Simulation summary

AlOCl in Pmmn, +2% uniaxial strain along [100] / PBE+D3(BJ) / lattice constant a 3.212 Å / lattice constant b 3.611 Å / lattice constant c 7.800 Å / density 2.879 g/cm³ / mean distance to the nearest neighbour 2.011 Å / shortest distance from O to its first shell of neighbours 1.860 Å [experimental value: AlOCl (Pmmn): a = 3.61, b = 3.62, c = 7.67 Å (diffraction, on the paper's own axes); unstrained AlOCl (Pmmn): density 2.6 g/cm³ (powder, X-ray density, X-ray diffraction)]
ordered W0.75Mo0.25S2 in P-6m2 / r2SCAN+D3(BJ) / lattice constant a 3.168 Å / lattice constant c 24.79 Å / density 6.969 g/cm³ / mean distance to the nearest neighbour 2.403 Å
Ba3Fe2WO9 in P63mc / PBE+U / lattice constant a 5.828 Å / lattice constant c 14.33 Å
Mn3CdO7 in R-3 / PBE+U / lattice constant a 7.719 Å / lattice constant c 16.01 Å
La2WO6 in I-42m, -1% biaxial strain in the (001) plane / GGA-PBEsol / lattice constant a 4.213 Å / lattice constant c 16.39 Å / density 6.366 g/cm³ / mean distance to the nearest neighbour 2.059 Å / shortest distance from W to its first shell of neighbours 1.788 Å / longest distance from W to its first shell of neighbours 1.788 Å
CsRbCu2Hf2N4 in I-42m, +1% biaxial strain in the (001) plane / GGA-PBE / lattice constant a 5.407 Å / lattice constant c 13.50 Å / density 6.383 g/cm³ / mean distance to the nearest neighbour 2.301 Å / shortest distance from Cu to its first shell of neighbours 2.095 Å / longest distance from Cu to its first shell of neighbours 2.179 Å
ZrTaWC3 in P3m1 / GGA-PBEsol / lattice constant a 3.162 Å / lattice constant c 7.750 Å / density 12.18 g/cm³ / mean distance to the nearest neighbour 2.214 Å
VCdLi2F7 in Imma / PBE+U / lattice constant a 7.354 Å / lattice constant b 11.02 Å / lattice constant c 7.054 Å
Co4B3 in C2/c, -0.5% axial strain in the [001] direction / GGA-PBE / lattice constant a 6.304 Å / lattice constant b 4.912 Å / lattice constant c 7.609 Å / density 7.695 g/cm³ / mean distance to the nearest neighbour 1.961 Å / shortest distance from Co to its first shell of neighbours 1.991 Å
SnS2 in I-42d / DFT-LDA / lattice constant a 5.357 Å / lattice constant c 10.43 Å / density 4.055 g/cm³ / mean distance to the nearest neighbour 2.396 Å / shortest distance from S to its first shell of neighbours 2.396 Å / longest distance from S to its first shell of neighbours 2.396 Å [experimental value: SnS2 (α): density 4.5 g/cm³]
TiCdN2 in R-3m, under biaxial strain of -0.8% in the (0001) plane / GGA-PBEsol / lattice constant a 3.075 Å / lattice constant c 16.18 Å / density 7.079 g/cm³ / mean distance to the nearest neighbour 2.159 Å / shortest distance from N to its first shell of neighbours 2.079 Å / longest distance from N to its first shell of neighbours 2.079 Å
ordered W0.5Mo0.5S2 in R3m, -0.75% axial strain in the [1-100] direction / PBE+D3(BJ) / lattice constant a 3.138 Å / lattice constant c 36.12 Å / density 6.567 g/cm³ / mean distance to the nearest neighbour 2.397 Å / shortest distance from W to its first shell of neighbours 2.401 Å / longest distance from W to its first shell of neighbours 2.408 Å
NbHfC2 in P4/mmm / GGA-PBE / lattice constant a 3.232 Å / lattice constant c 4.547 Å / density 10.33 g/cm³ / mean distance to the nearest neighbour 2.273 Å
GeSi2O6 in C2 / GGA-PBE / lattice constant a 8.807 Å / lattice constant b 5.005 Å / lattice constant c 5.576 Å / density 3.038 g/cm³ / mean distance to the nearest neighbour 1.645 Å / β of the conventional cell 90.69 °
Ag2TlVO4 in Pmn21 / PBE+U / lattice constant a 8.002 Å / lattice constant b 5.738 Å / lattice constant c 5.777 Å
ordered In0.5Ga0.5S0.25Se0.75 in P3m1, under biaxial strain of +2% in the (0001) plane / PBE+D3(BJ) / lattice constant a 3.928 Å / lattice constant c 15.94 Å / density 4.975 g/cm³ / mean distance to the nearest neighbour 2.559 Å / shortest distance from Se to its first shell of neighbours 2.525 Å / longest distance from Se to its first shell of neighbours 2.634 Å
GeSi3 in R3m, +0.75% biaxial strain in the (0001) plane / GGA-PBEsol / lattice constant a 3.909 Å / lattice constant c 18.94 Å / density 3.119 g/cm³ / mean distance to the nearest neighbour 2.369 Å / shortest distance from Si to its first shell of neighbours 2.351 Å / longest distance from Si to its first shell of neighbours 2.403 Å
Hg3Pb2S5 in I-4m2, under biaxial strain of -1% in the (001) plane / GGA-PBEsol / lattice constant a 4.230 Å / lattice constant c 31.95 Å / density 6.833 g/cm³ / mean distance to the nearest neighbour 2.630 Å / shortest distance from Hg to its first shell of neighbours 2.554 Å / longest distance from Hg to its first shell of neighbours 2.555 Å
ordered Sn0.5Si0.5O2 in C2, -2% axial strain in the [001] direction / GGA-PBE / lattice constant a 5.296 Å / lattice constant b 9.477 Å / lattice constant c 8.817 Å / density 3.164 g/cm³ / mean distance to the nearest neighbour 1.707 Å / shortest distance from Si to its first shell of neighbours 1.622 Å
Ni4CoSi10 in R-3m / GGA-PBE / lattice constant a 3.831 Å / lattice constant c 46.91 Å / density 4.800 g/cm³ / mean distance to the nearest neighbour 2.328 Å / shortest distance from Ni to its first shell of neighbours 2.334 Å / longest distance from Ni to its first shell of neighbours 2.393 Å
VTiO4 in Cm / GGA-PBE / lattice constant a 12.14 Å / lattice constant b 3.753 Å / lattice constant c 6.538 Å / density 3.790 g/cm³ / mean distance to the nearest neighbour 1.834 Å / β of the conventional cell 106.6 °
WSTe in R3m, at 2 GPa / PBE+D3(BJ) / lattice constant a 3.306 Å / lattice constant c 18.93 Å / density 9.548 g/cm³ / mean distance to the nearest neighbour 2.515 Å / shortest distance from Te to its first shell of neighbours 2.711 Å / longest distance from Te to its first shell of neighbours 2.711 Å
VNiF in R3m, -2.25% biaxial strain in the (0001) plane / GGA-PBE / lattice constant a 2.561 Å / lattice constant c 17.75 Å / density 6.354 g/cm³ / mean distance to the nearest neighbour 2.202 Å / shortest distance from Ni to its first shell of neighbours 2.465 Å / longest distance from Ni to its first shell of neighbours 2.561 Å
Rh6CrB3 in Cm / GGA-PBE / lattice constant a 12.96 Å / lattice constant b 7.489 Å / lattice constant c 4.782 Å / β of the conventional cell 90.00 °
W3S5Te, ultrathin sheet / GGA-PBEsol / lattice constant a 5.528 Å / mean distance to the nearest neighbour 2.433 Å / height between the outermost atoms 3.518 Å
MoHf2N3 in P-3m1, under biaxial strain of +2.4% in the (0001) plane / r²SCAN / lattice constant a 3.275 Å / lattice constant c 7.315 Å / density 12.10 g/cm³ / mean distance to the nearest neighbour 2.212 Å / shortest distance from N to its first shell of neighbours 2.172 Å / longest distance from N to its first shell of neighbours 2.326 Å
TaWO4 in I-4m2, at 12 GPa, starting from the I-4m2 structure / GGA-PBEsol / lattice constant a 3.939 Å / lattice constant c 8.202 Å / density 11.19 g/cm³ / mean distance to the nearest neighbour 1.970 Å / shortest distance from W to another atom 1.970 Å
Ti3La4O12 in R-3 / GGA-PBE / lattice constant a 5.599 Å / lattice constant c 26.36 Å / density 6.204 g/cm³ / mean distance to the nearest neighbour 2.031 Å [experimental value: a = 5.561, c = 26.24 Å (diffraction)]
Fe17SmErC2 in Cm / GGA-PBE / lattice constant a 9.627 Å / lattice constant b 8.595 Å / lattice constant c 6.477 Å / β of the conventional cell 98.60 °
RbK5Cr2O7 in Pc / PBE+U / lattice constant a 6.645 Å / lattice constant b 9.365 Å / lattice constant c 11.32 Å / β of the conventional cell 123.1 °
Ge2BiSbSe5 in R3m, +1% biaxial strain in the (0001) plane / rev-vdW-DF2 / lattice constant a 4.054 Å / lattice constant c 50.33 Å / density 6.056 g/cm³ / mean distance to the nearest neighbour 2.778 Å / shortest distance from Sb to its first shell of neighbours 2.838 Å / longest distance from Sb to its first shell of neighbours 2.972 Å
LaBiAl2O6 in P4/mmm / DFT-LDA / lattice constant a 3.736 Å / lattice constant c 7.461 Å / density 7.938 g/cm³ / mean distance to the nearest neighbour 2.019 Å